Relaxed structures from a DFT study of Mn on Dy's site in Dy2O3 (Ia-3)

They can include metastable forms and reference structures, such as a clean host or a free molecule. Learned potentials proposed many of the starting structures, and made any amorphous part.

A periodic cell (Dy31MnO48, atomic moments summing to 3.9 μB), relaxed in r2SCAN with forces of up to 0.22 eV/Å left:
80
Lattice="0 0 -10.5989 0 10.5989 0 10.5989 0 0" pbc="T T T"
Dy 5.278 0.042 -10.556
Dy 0.033 0.056 -10.587
Dy 5.289 5.312 -10.596
Dy 7.948 7.629 -10.589
Dy 2.676 8.351 -10.544
O 3.827 1.444 -9.666
O 6.779 3.934 -9.56
O 9.169 9.242 -9.554
O 1.495 6.72 -9.542
O 9.553 1.514 -9.231
O 1.026 3.824 -9.236
O 6.31 6.837 -9.23
O 6.69 1.054 -9.097
O 3.91 4.273 -9.109
O 9.222 6.366 -9.08
O 4.141 9.298 -9.062
O 1.496 9.697 -8.971
Dy 5.252 2.612 -8.325
Dy 0.022 7.962 -8.273
Mn 2.877 0.01 -7.956
Dy 8.309 0 -7.951
Dy 2.296 5.299 -7.951
Dy 7.586 5.3 -7.952
Dy 0.021 2.639 -7.631
Dy 5.25 7.987 -7.578
O 1.493 0.908 -6.934
O 4.135 1.295 -6.847
O 9.221 4.233 -6.822
O 3.91 6.324 -6.794
O 6.691 9.546 -6.806
O 6.309 3.759 -6.672
O 1.026 6.775 -6.667
O 9.553 9.086 -6.672
O 1.494 3.879 -6.36
O 9.168 1.357 -6.348
O 6.779 6.664 -6.343
O 3.833 9.15 -6.23
Dy 2.674 2.249 -5.359
Dy 7.948 2.97 -5.313
Dy 5.289 5.286 -5.308
Dy 10.593 5.283 -5.298
Dy 2.65 7.587 -5.288
Dy 7.945 8.28 -5.299
Dy 0.032 10.544 -5.316
Dy 5.277 10.554 -5.346
O 6.796 1.365 -4.269
O 3.79 3.894 -4.287
O 9.108 6.668 -4.25
O 1.496 9.206 -4.212
O 1.059 1.489 -3.992
O 9.538 3.794 -3.941
O 4.256 6.772 -3.91
O 6.349 9.097 -3.926
O 3.93 1.036 -3.843
O 6.671 4.246 -3.812
O 1.352 6.325 -3.789
O 9.245 9.556 -3.817
Dy 5.299 2.641 -3.006
Dy 0.004 7.943 -2.968
Dy 2.325 0 -2.652
Dy 7.606 0 -2.652
Dy 2.995 5.299 -2.652
Dy 8.28 5.299 -2.652
Dy 0.004 2.656 -2.336
Dy 5.299 7.957 -2.298
O 9.244 1.043 -1.488
O 1.352 4.274 -1.514
O 6.671 6.353 -1.492
O 3.931 9.564 -1.463
O 6.349 1.502 -1.377
O 4.256 3.825 -1.394
O 9.538 6.805 -1.363
O 1.058 9.111 -1.312
O 1.497 1.393 -1.092
O 9.109 3.932 -1.053
O 3.79 6.705 -1.017
O 6.796 9.234 -1.035
Dy 7.945 2.319 -0.006
Dy 2.65 3.011 -0.015
Dy 10.594 5.317 -0.006

A periodic cell (Dy31MnO48, charge -2, atomic moments summing to 4 μB), relaxed in r2SCAN with forces of up to 0.15 eV/Å left:
80
Lattice="0 0 -10.5989 0 10.5989 0 10.5989 0 0" pbc="T T T"
Dy 0.024 0.02 -10.587
Dy 0.003 5.315 -10.592
Dy 5.293 5.321 -10.591
Dy 7.957 7.62 -10.584
Dy 2.677 8.32 -10.577
Dy 5.273 10.595 -10.552
O 3.972 1.526 -9.783
O 6.796 3.934 -9.573
O 1.511 6.684 -9.553
O 9.121 9.235 -9.552
O 4.371 8.962 -9.339
O 9.558 1.504 -9.227
O 1.037 3.811 -9.235
O 6.376 6.784 -9.215
O 6.704 1.038 -9.098
O 3.917 4.299 -9.106
O 9.251 6.351 -9.098
O 1.382 9.594 -9.134
Dy 5.255 2.607 -8.319
Dy 0.062 7.996 -8.239
Dy 2.288 5.291 -7.952
Dy 7.611 5.306 -7.954
Dy 8.295 10.596 -7.947
Dy 0.03 2.625 -7.608
Dy 5.277 7.991 -7.619
Mn 2.484 10.061 -7.544
O 1.402 1.063 -6.804
O 9.239 4.236 -6.803
O 3.896 6.364 -6.815
O 6.668 9.569 -6.803
O 6.377 3.852 -6.696
O 0.979 6.689 -6.673
O 9.477 9.069 -6.675
O 4.41 1.687 -6.537
O 9.123 1.354 -6.349
O 1.499 3.911 -6.338
O 6.78 6.679 -6.343
O 3.838 9.246 -6.298
Dy 5.288 0.052 -5.35
Dy 2.573 7.648 -5.37
Dy 0.08 10.515 -5.368
Dy 2.679 2.291 -5.337
Dy 7.936 2.984 -5.329
Dy 5.274 5.304 -5.33
Dy 10.587 5.266 -5.29
Dy 7.92 8.289 -5.292
O 6.808 1.389 -4.254
O 3.789 3.944 -4.255
O 9.084 6.656 -4.245
O 1.505 9.207 -4.169
O 4.244 6.822 -3.954
O 1.038 1.471 -3.94
O 9.521 3.781 -3.924
O 6.342 9.125 -3.93
O 3.926 1.048 -3.783
O 6.658 4.268 -3.821
O 1.351 6.35 -3.819
O 9.236 9.537 -3.813
Dy 5.298 2.653 -2.994
Dy 10.592 7.953 -2.977
Dy 7.614 0.006 -2.66
Dy 2.992 5.331 -2.673
Dy 2.307 0.012 -2.637
Dy 8.276 5.29 -2.647
Dy 0.004 2.641 -2.325
Dy 5.291 7.974 -2.322
O 9.237 1.049 -1.498
O 1.359 4.28 -1.532
O 6.668 6.353 -1.499
O 3.926 9.563 -1.512
O 6.374 1.504 -1.395
O 4.264 3.855 -1.402
O 9.542 6.791 -1.369
O 1.028 9.114 -1.357
O 1.485 1.4 -1.056
O 3.798 6.688 -1.059
O 6.828 9.22 -1.076
O 9.108 3.929 -1.043
Dy 7.941 2.305 -0.004
Dy 2.675 3.007 -0.017

A periodic cell (Dy31MnO48, charge -1, atomic moments summing to 4.8 μB), relaxed in r2SCAN with forces of up to 0.15 eV/Å left:
80
Lattice="0 0 -10.5989 0 10.5989 0 10.5989 0 0" pbc="T T T"
Dy 0.032 0.011 -10.574
Dy 2.654 2.975 -10.586
Dy 5.294 5.302 -10.591
Dy 7.945 7.613 -10.593
Dy 2.66 8.316 -10.568
Dy 5.265 10.595 -10.559
O 6.791 3.924 -9.56
O 1.501 6.672 -9.557
O 9.112 9.232 -9.557
O 3.782 1.364 -9.55
O 4.298 9.052 -9.268
O 9.551 1.503 -9.226
O 1.04 3.806 -9.231
O 6.353 6.787 -9.225
O 6.674 1.042 -9.102
O 3.921 4.255 -9.101
O 9.234 6.351 -9.102
O 1.396 9.572 -9.092
Dy 5.27 2.617 -8.287
Dy 0.028 7.972 -8.294
Mn 2.938 0.037 -7.977
Dy 8.293 0.001 -7.952
Dy 2.304 5.299 -7.95
Dy 7.602 5.3 -7.951
Dy 0.023 2.631 -7.61
Dy 5.266 7.985 -7.612
O 1.391 1.034 -6.814
O 9.232 4.25 -6.798
O 3.922 6.336 -6.802
O 6.679 9.558 -6.802
O 6.349 3.807 -6.678
O 1.041 6.793 -6.673
O 9.552 9.098 -6.679
O 4.287 1.537 -6.644
O 9.111 1.367 -6.346
O 1.499 3.928 -6.346
O 6.792 6.674 -6.342
O 3.807 9.215 -6.33
Dy 2.658 2.283 -5.334
Dy 7.946 2.986 -5.307
Dy 0.002 5.298 -5.303
Dy 5.295 5.298 -5.31
Dy 2.658 7.624 -5.317
Dy 7.94 8.298 -5.301
Dy 0.033 10.586 -5.332
Dy 5.262 10.598 -5.346
O 6.795 1.375 -4.255
O 3.799 3.926 -4.259
O 9.099 6.672 -4.256
O 1.493 9.218 -4.246
O 1.036 1.488 -3.938
O 9.549 3.803 -3.93
O 4.253 6.796 -3.929
O 6.34 9.101 -3.928
O 3.918 1.038 -3.805
O 6.67 4.255 -3.806
O 1.365 6.343 -3.8
O 9.227 9.556 -3.811
Dy 5.292 2.64 -3.002
Dy 10.596 7.956 -2.99
Dy 2.3 0 -2.653
Dy 7.599 0 -2.653
Dy 2.988 5.299 -2.652
Dy 8.288 5.3 -2.652
Dy 10.596 2.644 -2.314
Dy 5.293 7.958 -2.302
O 9.226 1.045 -1.495
O 1.366 4.253 -1.5
O 6.669 6.343 -1.496
O 3.919 9.562 -1.502
O 6.337 1.497 -1.374
O 4.252 3.799 -1.372
O 9.548 6.797 -1.373
O 1.036 9.111 -1.368
O 1.494 1.38 -1.058
O 9.098 3.928 -1.047
O 3.799 6.671 -1.046
O 6.792 9.226 -1.044
Dy 7.939 2.301 -0.003
Dy 0.001 5.303 -0.001

A periodic cell (Dy31MnO48, charge +1, atomic moments summing to 3 μB), relaxed in r2SCAN:
80
Lattice="0 0 -10.5989 0 10.5989 0 10.5989 0 0" pbc="T T T"
Dy 5.288 0.035 -10.582
Dy 0.051 0.061 -10.57
Dy 2.614 2.989 -10.587
Dy 7.956 7.634 -10.585
Dy 2.675 8.351 -10.546
O 6.779 3.935 -9.551
O 9.185 9.25 -9.551
O 1.504 6.718 -9.541
O 3.586 1.279 -9.396
O 9.547 1.51 -9.224
O 1.027 3.83 -9.237
O 6.297 6.843 -9.23
O 6.659 1.061 -9.105
O 3.914 4.228 -9.105
O 9.222 6.379 -9.079
O 4.204 9.315 -9.081
O 1.582 9.692 -8.948
Dy 5.272 2.63 -8.289
Dy 0.041 7.971 -8.271
Dy 8.301 0 -7.952
Dy 2.303 5.3 -7.951
Dy 7.603 5.3 -7.952
Mn 3.044 0.004 -7.949
Dy 0.041 2.629 -7.633
Dy 5.271 7.971 -7.615
O 1.59 0.906 -6.958
O 4.204 1.283 -6.823
O 9.222 4.219 -6.824
O 3.914 6.371 -6.798
O 6.658 9.538 -6.798
O 6.296 3.755 -6.673
O 1.027 6.769 -6.666
O 9.546 9.088 -6.679
O 3.585 9.321 -6.506
O 9.187 1.349 -6.352
O 1.503 3.88 -6.361
O 6.78 6.664 -6.352
Dy 2.676 2.25 -5.355
Dy 7.956 2.965 -5.318
Dy 5.289 5.303 -5.3
Dy 10.591 5.275 -5.301
Dy 2.614 7.611 -5.316
Dy 7.951 8.274 -5.302
Dy 0.049 10.536 -5.331
Dy 5.289 10.563 -5.319
O 6.772 1.343 -4.296
O 3.795 3.904 -4.279
O 9.112 6.667 -4.25
O 1.508 9.208 -4.212
O 1.063 1.491 -4.003
O 9.536 3.79 -3.94
O 4.239 6.812 -3.935
O 6.338 9.093 -3.928
O 3.931 1.026 -3.847
O 6.67 4.241 -3.818
O 1.364 6.337 -3.813
O 9.249 9.563 -3.824
Dy 5.291 2.649 -3.009
Dy 0.002 7.945 -2.967
Dy 2.321 0 -2.651
Dy 7.61 0 -2.652
Dy 2.987 5.3 -2.652
Dy 8.278 5.3 -2.651
Dy 0.002 2.654 -2.337
Dy 5.29 7.95 -2.294
O 9.248 1.037 -1.482
O 1.365 4.262 -1.491
O 6.669 6.358 -1.486
O 3.931 9.574 -1.457
O 6.338 1.506 -1.376
O 4.239 3.787 -1.369
O 9.536 6.809 -1.364
O 1.063 9.108 -1.302
O 1.508 1.392 -1.092
O 9.112 3.931 -1.055
O 3.795 6.695 -1.025
O 6.772 9.257 -1.009
Dy 7.952 2.324 -0.003
Dy 5.288 5.297 -0.004
Dy 10.591 5.325 -0.003

A periodic cell (Dy31MnO48, charge +3, atomic moments summing to 1 μB), relaxed in r2SCAN with forces of up to 0.18 eV/Å left:
80
Lattice="0 0 -10.5989 0 10.5989 0 10.5989 0 0" pbc="T T T"
Dy 7.941 2.333 -10.595
O 6.788 3.927 -9.538
O 1.495 6.728 -9.525
O 9.195 9.233 -9.541
O 9.537 1.502 -9.232
O 1.023 3.849 -9.242
O 6.332 6.813 -9.232
O 4.236 9.168 -9.224
O 6.626 1.048 -9.099
O 3.386 1.103 -9.114
O 3.916 4.14 -9.086
O 9.229 6.363 -9.083
O 1.583 9.701 -8.873
Dy 10.589 7.909 -8.251
Dy 5.326 2.643 -8.206
Dy 2.314 5.295 -7.951
Dy 7.613 5.296 -7.952
Mn 2.785 10.588 -7.948
Dy 8.302 10.597 -7.949
Dy 5.317 7.951 -7.69
Dy 10.586 2.683 -7.648
O 1.584 0.875 -7.015
O 9.229 4.231 -6.819
O 3.917 6.441 -6.813
O 3.395 9.479 -6.774
O 6.627 9.542 -6.804
O 4.243 1.441 -6.668
O 6.337 3.785 -6.666
O 1.022 6.74 -6.659
O 9.537 9.091 -6.668
O 9.198 1.359 -6.355
O 1.495 3.861 -6.38
O 6.788 6.668 -6.365
Dy 5.364 0.058 -5.296
Dy 2.699 2.312 -5.299
Dy 7.975 2.981 -5.304
Dy 5.305 5.322 -5.3
Dy 10.59 5.263 -5.293
Dy 2.576 7.562 -5.293
Dy 7.941 8.262 -5.303
Dy 10.592 10.538 -5.275
O 6.801 1.351 -4.291
O 3.807 3.921 -4.267
O 1.546 9.218 -4.259
O 9.122 6.667 -4.249
O 1.065 1.478 -3.986
O 9.55 3.786 -3.927
O 4.237 6.816 -3.945
O 6.347 9.114 -3.928
O 3.958 1.036 -3.815
O 6.673 4.251 -3.825
O 1.392 6.344 -3.828
O 9.264 9.56 -3.809
Dy 5.304 2.661 -2.981
Dy 0.006 7.937 -2.962
Dy 3.008 5.296 -2.651
Dy 8.282 5.297 -2.651
Dy 7.624 10.594 -2.652
Dy 2.344 10.596 -2.65
Dy 0.007 2.655 -2.339
Dy 5.306 7.931 -2.321
O 9.263 1.032 -1.492
O 1.393 4.248 -1.475
O 6.671 6.34 -1.476
O 3.959 9.556 -1.485
O 6.349 1.479 -1.374
O 4.238 3.778 -1.356
O 9.55 6.806 -1.373
O 1.067 9.112 -1.312
O 9.12 3.925 -1.054
O 1.545 1.372 -1.038
O 3.807 6.672 -1.034
O 6.802 9.242 -1.011
Dy 10.586 0.053 -0.027
Dy 2.575 3.029 -0.013
Dy 5.304 5.271 0.001
Dy 10.589 5.327 -0.008
Dy 7.975 7.611 0.001
Dy 2.701 8.281 -0.001
Dy 5.366 10.535 -0.012

A periodic cell (Dy31MnO48, atomic moments summing to 3.9 μB), relaxed in r2SCAN:
80
Lattice="0 0 -10.5989 0 10.5989 0 10.5989 0 0" pbc="T T T"
Dy 5.3 0.002 -10.598
Dy 2.627 2.967 -10.561
Dy 0.001 5.302 -10.597
Dy 7.975 2.282 -10.545
O 9.249 9.362 -9.727
O 3.819 1.382 -9.554
O 1.494 6.712 -9.564
O 6.8 3.934 -9.544
O 1.282 9.739 -9.285
O 9.529 1.559 -9.167
O 1.047 3.837 -9.213
O 6.358 6.826 -9.243
O 4.208 9.121 -9.228
O 6.665 1.036 -9.09
O 3.913 4.252 -9.106
O 9.235 6.416 -9.11
Dy 0.023 8.02 -8.365
Dy 5.305 2.659 -8.284
Dy 2.966 0.035 -7.974
Dy 8.343 0.034 -7.983
Dy 2.302 5.324 -7.943
Dy 7.615 5.322 -7.95
Dy 0.003 2.657 -7.603
Dy 5.29 7.97 -7.619
O 1.373 1.05 -6.772
O 9.228 4.267 -6.794
O 3.93 6.354 -6.797
O 6.68 9.565 -6.81
O 4.24 1.501 -6.673
O 6.35 3.815 -6.671
O 1.036 6.831 -6.693
O 9.563 9.119 -6.724
O 6.786 6.684 -6.354
O 3.788 9.242 -6.36
O 9.104 1.373 -6.333
O 1.515 3.946 -6.329
Dy 0.001 0.003 -5.298
Dy 5.3 0.003 -5.298
Dy 2.648 2.303 -5.272
Dy 7.953 2.991 -5.294
Dy 0 5.302 -5.298
Dy 5.3 5.302 -5.298
Dy 2.647 7.614 -5.302
Dy 7.952 8.301 -5.324
O 9.084 6.658 -4.267
O 1.496 9.231 -4.263
O 6.812 1.362 -4.236
O 3.814 3.92 -4.242
O 1.036 1.485 -3.872
O 9.563 3.773 -3.903
O 4.249 6.789 -3.925
O 6.359 9.103 -3.923
O 3.92 1.038 -3.786
O 6.67 4.25 -3.799
O 1.371 6.337 -3.802
O 9.227 9.554 -3.824
Dy 5.31 2.635 -2.977
Dy 10.596 7.947 -2.993
Dy 8.298 5.28 -2.653
Dy 2.985 5.282 -2.646
Dy 2.257 10.569 -2.613
Dy 7.633 10.568 -2.623
Dy 5.295 7.944 -2.312
Dy 10.576 2.585 -2.232
O 1.365 4.188 -1.486
O 6.687 6.352 -1.49
O 3.934 9.567 -1.506
O 6.392 1.482 -1.369
O 4.241 3.778 -1.353
O 9.553 6.767 -1.383
O 1.069 9.044 -1.43
O 9.317 0.866 -1.312
O 3.8 6.669 -1.053
O 9.105 3.892 -1.032
O 6.781 9.222 -1.042
O 1.349 1.241 -0.868
Dy 2.624 8.322 -0.051
Mn 10.598 0.004 0
Dy 5.3 5.302 0.001
Dy 7.972 7.637 -0.036

A periodic cell (Dy31MnO48, charge +4), relaxed in HSE06 with forces of up to 0.16 eV/Å left:
80
Lattice="0 0 -10.5989 0 10.5989 0 10.5989 0 0" pbc="T T T"
Mn 0.006 0.019 -10.585
Dy 7.944 2.28 -10.569
Dy 2.671 3.01 -10.529
O 9.368 9.439 -9.919
O 3.828 1.377 -9.574
O 6.838 3.905 -9.572
O 1.494 6.744 -9.567
O 9.921 1.238 -9.439
O 1.165 9.93 -9.374
O 6.354 6.821 -9.254
O 1.025 3.827 -9.224
O 4.13 9.102 -9.243
O 6.744 1.034 -9.108
O 3.918 4.247 -9.102
O 9.237 6.461 -9.106
Dy 5.331 2.667 -8.282
Dy 0.032 7.946 -8.322
Dy 3.009 0.069 -7.932
Dy 2.318 5.332 -7.935
Dy 7.622 5.329 -7.947
Dy 8.311 10.558 -7.95
Dy 0.069 2.674 -7.592
Dy 5.269 7.942 -7.628
O 1.373 1.024 -6.778
O 9.248 4.248 -6.82
O 3.91 6.358 -6.786
O 9.563 9.102 -6.75
O 6.689 9.567 -6.841
O 4.244 1.498 -6.683
O 6.357 3.814 -6.687
O 1.027 6.837 -6.695
O 9.101 1.361 -6.47
O 1.496 3.917 -6.353
O 6.78 6.684 -6.362
O 3.778 9.249 -6.356
Dy 2.666 2.318 -5.268
Dy 7.944 2.974 -5.33
Dy 5.296 5.301 -5.304
Dy 10.596 5.304 -5.298
Dy 2.654 7.623 -5.273
Dy 7.933 8.276 -5.334
Dy 5.299 10.593 -5.298
Dy 10.594 10.595 -5.303
O 6.818 1.348 -4.249
O 3.813 3.912 -4.244
O 9.097 6.681 -4.244
O 1.494 9.238 -4.143
O 1.032 1.492 -3.857
O 9.568 3.761 -3.909
O 4.239 6.781 -3.916
O 6.355 9.098 -3.92
O 3.902 1.026 -3.764
O 6.681 4.239 -3.819
O 1.346 6.355 -3.779
O 9.22 9.569 -3.837
Dy 5.325 2.651 -2.977
Dy 10.53 7.937 -2.999
Dy 2.972 5.271 -2.658
Dy 8.276 5.267 -2.67
Dy 7.599 10.528 -2.671
Dy 2.274 0.028 -2.649
Dy 10.558 2.649 -2.287
Dy 5.267 7.933 -2.325
O 1.36 4.13 -1.499
O 6.681 6.356 -1.502
O 3.854 9.565 -1.5
O 6.462 1.494 -1.365
O 4.248 3.781 -1.352
O 9.567 6.767 -1.377
O 9.441 0.672 -1.241
O 0.684 9.361 -1.171
O 9.103 3.852 -1.037
O 3.761 6.691 -1.033
O 6.769 9.224 -1.031
O 1.232 1.167 -0.664
Dy 7.932 7.6 -0.071
Dy 0 5.298 -0.003
Dy 5.301 5.301 -0.003
Dy 2.644 8.314 -0.046
Dy 5.297 10.596 -0.004

A periodic cell (Dy31MnO48, charge +4, net moment 6 μB), relaxed in HSE06 with forces of up to 0.11 eV/Å left:
80
Lattice="0 0 -10.5989 0 10.5989 0 10.5989 0 0" pbc="T T T"
Mn 0.018 0.02 -10.581
Dy 7.839 2.367 -10.593
Dy 5.279 5.314 -10.588
Dy 5.282 10.586 -10.584
Dy 2.696 2.977 -10.54
O 9.433 9.373 -9.786
O 9.771 1.343 -9.561
O 3.816 1.357 -9.542
O 6.793 3.945 -9.545
O 1.492 6.721 -9.548
O 1.04 9.773 -9.257
O 1.058 3.817 -9.244
O 6.348 6.831 -9.245
O 4.102 9.099 -9.226
O 6.72 1.053 -9.108
O 3.914 4.227 -9.112
O 9.227 6.399 -9.112
Dy 5.314 2.66 -8.263
Dy 0.007 7.84 -8.234
Dy 8.3 10.576 -7.954
Dy 2.976 0.061 -7.903
Dy 2.337 5.314 -7.941
Dy 7.604 5.327 -7.929
Dy 0.06 2.698 -7.625
Dy 5.271 7.951 -7.62
O 1.356 1.059 -6.784
O 9.249 4.259 -6.819
O 3.928 6.354 -6.789
O 6.686 9.573 -6.841
O 4.226 1.489 -6.686
O 6.353 3.811 -6.672
O 1.055 6.793 -6.655
O 9.539 9.097 -6.719
O 9.098 1.374 -6.498
O 1.487 3.915 -6.374
O 6.783 6.698 -6.35
O 3.781 9.251 -6.342
Dy 5.313 0.013 -5.321
Dy 10.585 0.017 -5.317
Dy 2.659 2.339 -5.287
Dy 7.95 2.981 -5.329
Dy 0.012 5.28 -5.287
Dy 5.305 5.306 -5.295
Dy 2.671 7.605 -5.274
Dy 7.923 8.291 -5.32
O 6.83 1.356 -4.252
O 9.116 6.699 -4.256
O 3.811 3.929 -4.247
O 1.489 9.228 -4.202
O 1.053 1.493 -3.88
O 9.573 3.761 -3.914
O 4.25 6.784 -3.903
O 6.343 9.117 -3.903
O 3.945 1.056 -3.808
O 6.697 4.251 -3.817
O 1.355 6.349 -3.769
O 9.218 9.617 -3.799
Dy 5.326 2.672 -2.996
Dy 10.535 7.94 -3.043
Dy 2.366 0.008 -2.761
Dy 8.29 5.281 -2.677
Dy 7.556 10.536 -2.661
Dy 2.98 5.272 -2.65
Dy 10.576 2.647 -2.301
Dy 5.28 7.923 -2.31
O 1.374 4.103 -1.502
O 6.698 6.344 -1.483
O 3.881 9.54 -1.504
O 6.398 1.49 -1.373
O 4.258 3.782 -1.351
O 9.616 6.801 -1.382
O 9.372 0.811 -1.173
O 0.814 9.432 -1.227
O 9.096 3.881 -1.061
O 3.76 6.687 -1.027
O 6.8 9.219 -0.984
O 1.342 1.042 -0.829
Dy 7.939 7.558 -0.065
Dy 0.017 5.283 -0.015
Dy 2.646 8.3 -0.025

A periodic cell (Dy31MnO48, charge +2, net moment 2 μB), relaxed in HSE06 with forces of up to 0.14 eV/Å left:
80
Lattice="0 0 -10.5989 0 10.5989 0 10.5989 0 0" pbc="T T T"
Dy 7.985 2.254 -10.569
Dy 2.635 2.973 -10.557
O 9.294 9.365 -9.788
O 3.83 1.378 -9.562
O 6.826 3.916 -9.56
O 1.496 6.721 -9.569
O 9.791 1.301 -9.367
O 6.358 6.827 -9.25
O 1.233 9.794 -9.303
O 1.037 3.83 -9.223
O 4.17 9.109 -9.239
O 6.72 1.033 -9.103
O 3.914 4.241 -9.105
O 9.236 6.428 -9.11
Dy 5.328 2.657 -8.294
Dy 0.031 7.987 -8.348
Dy 2.974 0.044 -7.967
Dy 7.621 5.319 -7.958
Dy 8.341 10.565 -7.988
Dy 2.307 5.329 -7.946
Dy 0.042 2.637 -7.627
Dy 5.277 7.954 -7.626
O 1.377 1.038 -6.772
O 9.246 4.241 -6.828
O 3.921 6.353 -6.795
O 6.682 9.556 -6.831
O 4.24 1.496 -6.686
O 6.352 3.806 -6.679
O 1.039 6.826 -6.685
O 9.566 9.1 -6.722
O 9.108 1.362 -6.431
O 1.496 3.914 -6.36
O 6.791 6.676 -6.358
O 3.771 9.248 -6.361
Dy 2.655 2.307 -5.272
Dy 7.953 2.975 -5.323
Dy 5.299 5.3 -5.301
Dy 10.597 5.299 -5.3
Dy 2.642 7.622 -5.282
Dy 7.941 8.289 -5.328
Dy 5.3 10.597 -5.301
Dy 10.597 10.597 -5.301
O 6.826 1.35 -4.242
O 3.805 3.921 -4.249
O 9.1 6.681 -4.245
O 1.491 9.236 -4.172
O 1.031 1.497 -3.88
O 9.555 3.77 -3.918
O 4.242 6.791 -3.925
O 6.355 9.101 -3.92
O 3.915 1.04 -3.775
O 6.674 4.243 -3.809
O 1.349 6.358 -3.775
O 9.221 9.56 -3.834
Dy 5.318 2.642 -2.978
Dy 10.551 7.963 -2.973
Dy 8.287 5.273 -2.659
Dy 2.253 0.033 -2.613
Dy 2.974 5.277 -2.647
Dy 7.626 10.551 -2.637
Dy 10.564 2.612 -2.257
Dy 5.273 7.941 -2.313
O 1.36 4.171 -1.493
O 6.68 6.356 -1.499
O 3.878 9.566 -1.502
O 6.427 1.492 -1.365
O 4.24 3.772 -1.354
O 9.56 6.766 -1.379
O 9.361 0.813 -1.305
O 0.815 9.293 -1.236
O 9.098 3.879 -1.035
O 3.769 6.682 -1.046
O 6.764 9.222 -1.04
O 1.299 1.233 -0.807
Dy 5.299 0 -0.004
Mn 10.597 0.006 0
Dy 5.299 5.3 -0.003
Dy 10.596 5.299 -0.003
Dy 7.963 7.629 -0.049
Dy 2.615 8.341 -0.036

A periodic cell (Dy31MnO48, charge +1, net moment 3 μB), relaxed in HSE06:
80
Lattice="0 0 -10.5989 0 10.5989 0 10.5989 0 0" pbc="T T T"
Dy 8.002 2.235 -10.565
Dy 2.628 2.97 -10.556
O 9.294 9.354 -9.797
O 3.836 1.379 -9.563
O 6.833 3.913 -9.563
O 1.499 6.723 -9.574
O 9.798 1.301 -9.358
O 1.242 9.798 -9.3
O 1.037 3.837 -9.222
O 6.358 6.828 -9.249
O 4.174 9.105 -9.24
O 6.723 1.027 -9.101
O 3.92 4.247 -9.099
O 9.236 6.424 -9.107
Dy 0.035 8.002 -8.366
Dy 5.325 2.656 -8.295
Dy 2.969 0.045 -7.972
Dy 7.619 5.319 -7.959
Dy 8.362 10.563 -8.005
Dy 2.305 5.326 -7.945
Dy 0.044 2.629 -7.631
Dy 5.277 7.955 -7.623
O 1.378 1.038 -6.764
O 9.246 4.24 -6.83
O 3.919 6.355 -6.791
O 6.685 9.559 -6.838
O 4.246 1.502 -6.68
O 6.354 3.811 -6.681
O 1.036 6.834 -6.688
O 9.57 9.097 -6.726
O 9.104 1.361 -6.427
O 1.501 3.921 -6.354
O 6.787 6.678 -6.359
O 3.77 9.247 -6.361
Dy 5.299 0 -5.303
Dy 2.655 2.306 -5.275
Dy 7.954 2.978 -5.324
Dy -0.001 5.299 -5.301
Dy 5.299 5.3 -5.301
Dy 2.641 7.62 -5.282
Dy 7.941 8.292 -5.327
Dy -0.001 10.598 -5.303
O 9.096 6.676 -4.251
O 6.827 1.352 -4.242
O 3.81 3.92 -4.246
O 1.493 9.237 -4.177
O 1.026 1.5 -3.878
O 9.558 3.763 -3.916
O 4.241 6.789 -3.923
O 6.349 9.097 -3.924
O 3.912 1.037 -3.767
O 6.677 4.242 -3.813
O 1.351 6.359 -3.773
O 9.219 9.562 -3.84
Dy 5.318 2.642 -2.981
Dy 10.551 7.97 -2.972
Dy 8.291 5.274 -2.659
Dy 2.234 0.036 -2.599
Dy 2.977 5.277 -2.646
Dy 7.628 10.552 -2.631
Dy 5.273 7.942 -2.309
Dy 10.562 2.596 -2.238
O 1.36 4.175 -1.496
O 6.676 6.35 -1.504
O 3.874 9.571 -1.504
O 6.424 1.494 -1.364
O 4.24 3.771 -1.354
O 9.56 6.761 -1.382
O 9.353 0.804 -1.306
O 0.804 9.294 -1.248
O 9.096 3.875 -1.031
O 3.762 6.685 -1.042
O 6.76 9.22 -1.04
O 1.3 1.243 -0.803
Mn -0.001 0.001 -0.002
Dy 5.298 0 -0.003
Dy 5.298 5.3 -0.002
Dy 10.597 5.299 -0.002
Dy 7.969 7.629 -0.049
Dy 2.595 8.363 -0.038
